## tetragonal hafnium platinum indium antimonide Hf2Pt2InSb (I-42d, no. 122)
r²SCAN results
total magnetic moment per atom: 0.0 μ_B/atom

## trigonal intermetallic InPb2 (P-3m1, no. 164)
r²SCAN results
cell volume per atom: 30 Å³/atom

## RuS (P63/mmc)
r²SCAN results
shear modulus G: 82 GPa
elastic modulus: 217 GPa

## tetragonal magnesium gallium oxide Mg3Ga9O16 (P-4m2, no. 115)
r²SCAN results
minimum ħω_p over polarizations: 0.88 eV
ωp,mid/ωp,max (principal values): 1
total solar absorptance of a smooth, flat surface: 80 %
T_vis (daylight, 10 nm thick film): 96 %
localised surface plasmon Q factor (−ε1/ε2) for 633 nm light: 0.00
reflectance at 633 nm: 2 %

## trigonal potassium cadmium scandium telluride KCd4ScTe6 (P-3m1, no. 164)
r²SCAN results
enthalpy of formation: -0.8 eV atom⁻¹

## Cs(OF2)(PF6) (P-1)
HSE results
calculated Eg^dir: 6.03 eV

## TeO2 (Pa-3)
r²SCAN results
enthalpy of formation: -0.7 eV atom⁻¹
measured: TeO2 (P41212): formation enthalpy = -322.7 kJ/mol

## Cu16O7 (I-43m)
r²SCAN results
enthalpy of formation: -0.4 eV atom⁻¹

## triclinic In3Ga3TeSe5Cl6 (P1, no. 1)
HSE results
cell volume per atom: 32 Å³/atom

## PaGe3 (Pm-3m)
r²SCAN results
volumetric mass density: 9.68 g/cm^3
energy relative to the most stable decomposition products: -44 meV/atom
energy of cohesion: 4.91 eV atom⁻¹
D(EF): 0.64 per eV per atom

## monoclinic zirconium tungsten nitride ZrW2N4 (Cc, no. 9)
r²SCAN results
fully quasi-harmonic mean linear thermal expansivity at T = 300 K computed with r2SCAN: 3.7 10⁻⁶/K
r²SCAN fraction of the positive part of CTE(300 K) compensated by modes with γi < 0: 0.00 %
phonon thermal conductivity divided by linear expansion coefficient at 300 K from r2SCAN: 7.18 MW/m

## Lu2CdS4 (Fd-3m)
r2SCAN+rVV10 results
total magnetic moment per atom: 0.0 μ_B/atom

## CS2 (I-42d)
HSE results
calculated Eg^dir: 2.58 eV
volumetric mass density: 2.72 g/cm^3
energy relative to the most stable decomposition products: 581 meV/atom
measured: CS2 (Cmce): density = 1.554 g/cm³

## cubic gallium vanadium oxide Ga4V2O11 (P2_13, no. 198)
r²SCAN results
volumetric mass density: 3.81 g/cm^3
energy relative to the most stable decomposition products: 142 meV/atom
energy of cohesion: 5.17 eV atom⁻¹

## triclinic bismuth indium tantalum oxide Bi3InTa4O16 (P1, no. 1)
HSE results
calculated Eg^dir: 4.33 eV
volumetric mass density: 9.05 g/cm^3
energy relative to the most stable decomposition products: 33 meV/atom

## monoclinic lithium magnesium tantalum oxide LiMgTaO3 (Cm, no. 8)
r2SCAN+rVV10 results
enthalpy of formation: -2.5 eV atom⁻¹

## rhombohedral PbZrO3 (R3m)
r2SCAN+rVV10 results
volumetric mass density: 7.89 g/cm^3
energy of cohesion: 6.29 eV atom⁻¹
measured: PbZrO3 (Pbam): density = 8.3 g/cm³

## NiNb2O6 (Pbcn)
r2SCAN+U results
total magnetic moment per atom: 0.0 μ_B/atom

## monoclinic titanium tin oxide Ti3SnO8 (Pm, no. 6)
B3LYP, of the electrons alone, at long wavelengths results
optical anisotropy Δn: 0.375
refr. index: 2.174

## hexagonal potassium lead thorium fluoride K2Pb3ThF12 (P-6, no. 174)
r²SCAN results
total magnetic moment per atom: 0.0 μ_B/atom

## rhombohedral Ca3Zn4ON4 (R-3m, no. 166), gap: G0W0, wavelength: 193, period: 100, width: 30, height: 150
Meep, on r2SCAN with the gap of G0W0@r2SCAN results
WGP extinction ratio at 193 nm: 41.9 dB
wire-grid polarizer transmittance at 193 nm: 26 %

## InGaSb2 (I-42d)
r2SCAN+rVV10 results
volumetric mass density: 5.66 g/cm^3
energy relative to the most stable decomposition products: 5 meV/atom
energy of cohesion: 3.02 eV atom⁻¹

## monoclinic Ag2Zn2Fe(PO4)3 (C2/c, no. 15)
r2SCAN+U results
enthalpy of formation: -2.0 eV atom⁻¹

## cubic scandium zinc oxide Sc3ZnO (Pm-3m, no. 221)
GGA-PBEsol results
bulk modulus: 110 GPa